Simulation summary

β-strontium cyanamide
functional: GGA-PBEsol
lattice constant a: 3.942 angstrom
cell length c: 15.033 angstrom
experimental value: a = 3.973, c = 15.028 Å (293 K, diffraction)

melilite-type dicalcium magnesium disilicate
functional: vdW-DF-cx
lattice constant a: 7.831 angstrom
cell length c: 4.988 angstrom
experimental value: a = 7.84, c = 5.01 Å (åkermanite)

Nb2S11Tl4 [P-1, triclinic]
functional: GGA-PBEsol
lattice constant a: 7.671 angstrom
unit-cell parameter b: 8.820 angstrom
cell length c: 13.139 angstrom
unit cell parameter beta: 88.93 °
interaxial angle gamma: 85.92 °

BaSO4 (barium sulfate) [Pnma, orthorhombic]
functional: RPBE
lattice constant a: 9.143 angstrom
unit-cell parameter b: 5.692 angstrom
cell length c: 7.398 angstrom
experimental value: a = 8.872, b = 5.452, c = 7.149 Å (powder XRD at ambient conditions, on the paper's own axes)

MnPSe3 [R-3]
functional: r2SCAN+rVV10
lattice constant a: 6.354 angstrom
cell length c: 20.072 angstrom
experimental value: a = 6.38 Å

Cr2GeC MAX phase [P63/mmc]
functional: vdW-DF2
lattice constant a: 3.044 angstrom
cell length c: 12.183 angstrom
experimental value: a = 2.95, c = 12.08 Å (MAX phase)

Magnéli phase tetratitanium heptoxide
functional: HSE06+D3
lattice constant a: 5.549 angstrom
unit-cell parameter b: 6.908 angstrom
cell length c: 7.029 angstrom
unit cell angle ∠(b, c): 64.36 °
unit cell parameter beta: 71.38 °
interaxial angle gamma: 75.50 °
experimental value: a = 5.593 Å (X-ray diffraction, on the paper's own axes)

rocksalt calcium oxide [Fm-3m, cubic]
functional: rVV10
lattice constant a: 4.822 angstrom
experimental value: a = 4.811 Å